DFT results

compound	space group	case	method	remark	result	experiment
beta-Ge3N4(0001)	No. 176	6.2 Å film	GGA-PBEsol	-	surface energy 2.08 J/m2	-
cubic Sr4SiIBr3	No. 215	neutral Br antisite on the Si site, 36-atom cell	DFT-LDA	doubtful	net spin moment of the cell 0.248 μB; largest spin moment on one atom 0.007 μB	-
orthorhombic Au2O3(010)	No. 43	13.0 Å film	SevenNet-l3i5 (machine-learned potential)	-	surface energy 0.84 J/m2	-
cubic CoSe2	-	-	GGA-PBE	-	lattice constant a 5.847 Å; density 7.207 g/cm³; mean distance to the nearest neighbour 2.423 Å; shortest distance between two atoms 2.423 Å	a = 5.859 Å, density = 7.12 g/cm³ (trogtalite, calculated from X-ray cell)
zinc-blende HgSe	F-43m	-	PET-OMAD-S+D3(BJ) (machine-learned potential)	-	volume 27.9 Å³/atom	volume = 28.07 Å³/atom (diffraction)
orthorhombic SrF2(010)	No. 62	7.5 Å film	GGA-PBE	-	electron affinity 1.16 eV	-
rock-salt BaTe	No. 225	-	GGA-PBE	-	volume 44.5 Å³/atom	volume = 42.62 Å³/atom (diffraction)
metacinnabar (HgS)	-	(110) surface, 22.9 Å film	HSE	-	electron affinity 5.22 eV	-
tetragonal Zn2Cd3S4Te	No. 119	neutral missing Cd atom (next to 4 S), 30-atom cell	GGA-PBE	-	largest spin moment on one atom 0.000 μB	-
monoclinic Ga6SeS5	No. 8	free-standing 2D crystal, 2 layers	PET-OMat-S+D3(BJ) (machine-learned potential)	-	cleavage energy 0.29 J/m2	-
rhombohedral WS2	-	free-standing 2D crystal, 3 layers	r²SCAN+D3(BJ)-ATM	doubtful	electron affinity 4.08 eV	-
CeS	Fm-3m	-	GGA-PBEsol	-	lattice constant a 5.598 Å; density 6.521 g/cm³; mean distance to the nearest neighbour 2.799 Å; shortest distance between two atoms 2.799 Å	a = 5.77 Å (NaCl type), density = 5.9 g/cm³ (cubic, 293 K)
In2PSb	R3m	(11-20) surface, 4.4 Å film	GGA-PBEsol	-	electron affinity 3.64 eV	-
rock-salt LiH(001)	-	22.1 Å film	PBEsol+D3(BJ)	doubtful: it includes the strain energy of another functional's geometry	surface energy 0.80 J/m2	-
hexagonal AuAg3	No. 187	Pt dopant on an Au site, 25% Pt	vdW-DF	doubtful	density of states within about 0.4 eV of the Fermi level 0.291 states/eV per atom	-
monoclinic WMo2VO8	No. 8	-	PBE+D3(BJ)	-	formation energy -1.94 eV/atom	-